Computed values

Crystal; Space group; Theory; Remark; Formation energy [eV per atom]; observed
SrIn4AgPd2; Immm; SG4; -; -0.46; -
SrFe2C2; I4/mmm; optB88-vdW; -; -0.20; -
TaNbMo3; R3m; rev-vdW-DF2; doubtful: it includes the strain energy of another functional's geometry; -0.14; -
TiP4; C2/m; PET-OMat-S (machine-learned potential); -; -0.37; -
Cd3Sn3Se2Te4; C2/m; HSE06; -; -0.37; -
NbGa; Cmmm; r2SCAN; -; -0.30; -
Sc3NiCu2; Cmmm; LDA; doubtful: it includes the strain energy of another functional's geometry; -0.30; -
NbMn4In; F-43m; r2SCAN; -; 0.07; -
CdZn3SeTe3; Amm2; r2SCAN; -; -0.62; -
Cs2HgPbSe4; I-4; PBEsol; -; -0.62; -
Cd2PbZnSe4; I-42m; rSCAN; doubtful: it includes the strain energy of another functional's geometry; -0.66; -
KLiCdS2; P3m1; r2SCAN; -; -1.24; -
Sr4SSe3; R-3m; optB86b-vdW; doubtful: it includes the strain energy of another functional's geometry; -2.20; -
ZnHg2Te3; I-4m2; PBEsol+D3(BJ); doubtful: it includes the strain energy of another functional's geometry; -0.10; -
Ta2AuAl; P4/mmm; r2SCAN; -; -0.20; -
ScInSnAl; Pmmm; WC; doubtful: it includes the strain energy of another functional's geometry; -0.36; -
InCdBiBr6; P312; HSE06; -; -0.91; -
AgCu; R-3m; RPA@r2SCAN; -; 0.11; -
TiMo2S5Se; P3m1; HSE06+D3(BJ); -; -1.13; -
SrAg2Al; R-3m; PBEsol; -; -0.26; -
half-Heusler TiCoAs; F-43m; LDA; -; -0.97; -
Zr2Co; I4/mcm; TPSS; doubtful: it includes the strain energy of another functional's geometry; -0.25; formation enthalpy -79.3 kJ/mol (by direct synthesis calorimetry)
HfCuGa; Immm; r2SCAN; -; -0.39; -
NbAuAl; P-6m2; PBEsol; -; -0.29; -
SbN2F5; Immm; LDA; doubtful: it includes the strain energy of another functional's geometry; -1.82; -
carborundum; P42/mnm; HSE06; doubtful: it includes the strain energy of another functional's geometry; -0.22; SiC (cubic, F-43m): formation enthalpy -66.9 kJ/mol (298 K)
HfAg2; P6/mmm; LDA; -; -0.09; -
Hf2Se4IBr3; P1; BEEF-vdW; -; -1.11; -
CaB2Se4; Cccm; r2SCAN+rVV10; -; -0.78; -
In3GaN3Sb; Cm; SevenNet-0 (machine-learned potential); -; 0.15; -
KYTe2; P-3m1; SG4; -; -1.32; -
ScGaAlN3; P63mc; r2SCAN; -; -1.31; -